crystal & space group & case & theory & computed bandgap [eV] & measured \\
\hline
ordered MgSnP1.5As0.5 & C2, No. 5 & (001) biaxial strain, ε = +2.25% & hybrid DFT (HSE06) & 1.66 & - \\
Cu2O & Pn-3m & +3% shear strain between [110] and [001] & DD-r2SCANH & 1.77 & unstrained Cu2O (Pn-3m): band gap 2.2 eV (direct) \\
RuGe & P6/mmm, No. 191 & - & hybrid DFT (HSE06) & 0.00 & RuGe (B20 cubic, P213): band gap 0.15 eV (ceramic, electrical resistivity) \\
AlGa5Sb6 & Pmm2, No. 25 & - & hybrid DFT (HSE06) & 0.96 & - \\
zirconium germanate (ZrGeO4) & Cmmm, No. 65 & (001) biaxial strain, ε = -1.5% & MS2 & 1.78 & - \\
CoFBr & P21/m & - & HISS & 4.46 & - \\
ordered Sr0.5Ca0.5AuGa & P-3m1, No. 164 & uniaxial strain ε = +0.75% along [1-100] & AM05 & 0.00 & - \\
strontium zinc oxide (SrZnO2) & R-3m, No. 166 & (10-10) biaxial strain, ε = -2% & hybrid DFT (HSE06) & 3.89 & SrZnO2 (Pnma): band gap 3.95 eV (nanostructure, optical absorption edge) \\
K2PdSe2 & Immm & - & hybrid DFT (HSE06) & 1.69 & - \\
ordered Sc0.5In0.25Al0.25N & P4mm, No. 99 & (001) biaxial strain, ε = +1.5% & hybrid DFT (HSE06) & 1.39 & - \\
Pd2LaMg2 & I4/mmm, No. 139 & - & HSE03 & 0.00 & - \\
cuprous cyanide (CuCN) & P6mm, No. 183 & - & HSE06+D3 & 2.96 & - \\
ordered In0.5Al0.5P & P-4m2, No. 115 & (001) biaxial strain, ε = +1% & evGW0@PBEsol & 2.29 & In0.5Al0.5P (alloy, F-43m): smallest direct gap 2.61 eV (film, 6e+17 carriers per cm³, p-type cladding layer in laser structure, photoreflectance) \\
CdPb2STe2 & P-3m1, No. 164 & - & evGW0@PBEsol & 0.66 & - \\
γ′-GaSe & R-3m & -4.5% biaxial strain in the (0001) plane, other dimensions held & PBEsol+D3 & 1.00 & unstrained GaSe (hexagonal): band gap 2.03 eV (298 K) \\
PdMoTa2 & P4/mmm, No. 123 & - & PBEsol+SOC & 0.00 & - \\